DFT results

Calculations on a sheet of As2Sb2SeS3Te2 with PET-OMat-S (machine-learned potential) yield a lowest optical phonon at the zone centre (negative if imaginary) of -46.55 cm⁻¹.
With PBE, we obtain for the Fe-Ni compound Fe3Ni2 (space group P4/mmm) (-2.4% biaxial strain in the (001) plane) a net moment of 1.71 μB/atom. Experimentally, unstrained Fe0.6Ni0.4 (alloy, Fm-3m) has a saturation moment per atom of 1.82 μB.
Calculations on Pb3CdSe4 (space group C2/m) (-1.5% biaxial strain in the (100) plane) with PBEsol yield a mean electron mass of 0.18 m_e.
With PBEsol, we obtain for SnGeCS (space group R3m) (at 4 GPa) a density of states within about 0.2 eV of the Fermi level of 0.233 states/eV per atom.
Calculations on NiCrPO5 (space group C2/c) with PBE+U yield a net moment of 0.00 μB/atom.
With LDA, we obtain for SnF2 (tin fluoride) (space group P41212) (started as P212121) (remark: doubtful: it includes the strain energy of another functional's geometry) an energy relative to the P41212 structure of 0.04 meV/atom.
Calculations on AlYO3 (aluminum yttrium oxide) (space group P3m1) with PBEsol yield a lowest optical phonon at the zone centre (negative if imaginary) of 140.1 cm⁻¹, a mean electronic relative permittivity of 4.090, a long-wavelength refractive index (mean over directions) of 2.022 and a birefringence (extraordinary less ordinary index) of -0.082. In experiments on AlYO3 (Pnma), the size of the birefringence is 0.017 (single crystal, at 589 nm). In experiments on AlYO3 (orthorhombic distorted perovskite (Pbnm), Pnma), the electronic permittivity is 3.7 (single crystal, along c, 300 K, spectroscopic ellipsometry). In experiments on AlYO3 (orthorhombic, Pnma), the refractive index is 1.938 (single crystal, at 589 nm, birefringent).
With r2SCAN, we obtain for Sr4Sc2Co2O9 (strontium scandium cobalt oxide) (space group Fmmm) a largest spin moment on one atom of 2.460 μB.
With PBE, we obtain for hcp Pd (space group P63/mmc) a bulk modulus of 167 GPa. As measured, Pd (fcc, Fm-3m) has a bulk modulus of 187 GPa (298 K, annealed).
Calculations on Ga4Al2P5As (space group Pmm2) (at 3 GPa) with PBEsol yield a volume of 19.9 Å³/atom.
With LAK, we obtain for Nb2CS (space group P63/mmc) (on the lattice of Zr2CS) (remark: doubtful) a density of states within about 0.2 eV of the Fermi level of 0.514 states/eV per atom.
Calculations on the Co-Ni-In compound CoNiIn (space group P3m1) (+3% biaxial strain in the (0001) plane) with SevenNet-l3i5 (machine-learned potential) yield a volume of 14.6 Å³/atom.
Calculations on MnFeAgGe (manganese iron silver germanide) (space group F-43m) with PET-OMat-S (machine-learned potential) yield an elastic constant C11 of 78.62 GPa, an elastic constant C12 of 84.65 GPa and an elastic constant C44 of 32.26 GPa.
Calculations on WO3 (tungsten oxide) (space group Pm-3m) (-0.8% biaxial strain in the (110) plane) with PBE+rVV10L yield a lowest optical phonon at the zone centre (negative if imaginary) of -274.9 cm⁻¹.
With PET-OMAD-S (machine-learned potential), we obtain for Na3PAs2Br2 (space group Fmm2) an energy of formation of -0.59 eV/atom.
Calculations on the Fe-Ni compound Fe5Ni (space group Cmmm) (at 7.5 GPa) with PBE yield a net moment of 2.11 μB/atom.
Calculations on 1T-TiTe2 (-1.6% biaxial strain in the (0001) plane) with rev-vdW-DF2 yield a lowest optical phonon at the zone centre (negative if imaginary) of 99.29 cm⁻¹.
Calculations on RuTaO4 (space group Cmmm) with r2SCAN (remark: doubtful: it includes the strain energy of another functional's geometry) yield an energy of formation of -2.13 eV/atom.
Calculations on a sheet of GeSnSSe3 with r2SCAN (remark: doubtful) yield an electron affinity of 5.46 eV.
Calculations on Mn2PBr (space group Cm) with PBEsol yield a calculated band gap of 0.00 eV.
With r2SCAN, we obtain for the Al-Ta compound Al2Ta (space group P6/mmm) (remark: doubtful: it includes the strain energy of another functional's geometry) an energy of formation of -0.17 eV/atom.
Calculations on NbSnSe2Te2 (space group P2/m) with rSCAN (remark: doubtful: it includes the strain energy of another functional's geometry) yield an energy of formation of -0.46 eV/atom.
With PET-OMAD-S (machine-learned potential), we obtain for InGa3AlN5 (space group P1) (P1 order with 80% unlike pairs) a shear modulus (Hill average) of 85.72 GPa, a Young's modulus (Hill average) of 220.4 GPa, a highest zone-centre vibration of the computed cell of 703.2 cm⁻¹ and an energy relative to the Cm order of -2.357 meV/atom.
With HSE06@PBE, we obtain for Mg3Se2S (space group Cmc21) (+0.5% biaxial strain in the (010) plane) a calculated smallest direct gap of 3.799 eV.
Calculations on Ti3NbO8 (titanium niobium oxide) (space group P2/m) with PET-OMat-S (machine-learned potential) yield a volume of 11.1 Å³/atom.
With LDA (VWN), we obtain for SrCa3Hg2Sn2 (space group P-4m2) (+3% uniaxial strain along [001]) (remark: doubtful: the gap is so narrow that the bands may be crossed or inverted) a calculated smallest direct gap of 0.149 eV.
With optB86b-vdW, we obtain for K3NaTe2O6 (space group P-3) (-1.2% biaxial strain in the (0001) plane) a mean electron mass of 1.18 m_e.
With LDA, we obtain for MoN (molybdenum nitride) (space group P63/mmc) (+1% biaxial strain in the (0001) plane) a lattice constant a of 2.846 Å, a lattice constant c of 11.16 Å, a density of 9.325 g/cm³, a mean distance to the nearest neighbour of 2.142 Å, a shortest distance from Mo to its first shell of neighbours of 2.127 Å and a longest distance from Mo to its first shell of neighbours of 2.185 Å. Experiment gives unstrained MoN (hexagonal) a density of 9.2 g/cm³ (298 K).
With PBE, we obtain for orthorhombic La2Ti2O7 (space group Cmc21) (-2.25% biaxial strain in the (001) plane) a mean electron mass of 3.06 m_e.
Calculations on Ti2SiGe3 (space group P3m1) (on the lattice of Sn2SiGe3) with PBEsol yield a density of states within about 0.4 eV of the Fermi level of 0.644 states/eV per atom.
Calculations on HfZr2NbO8 (hafnium zirconium niobium oxide) (space group Pmm2) (-3% uniaxial strain along [100]) with PET-MAD-S 1.6 (machine-learned potential) yield a volume of 10.9 Å³/atom.
With PBEsol, we obtain for Al6AsSb5 (space group Cm) a mean electron mass of 0.12 m_e.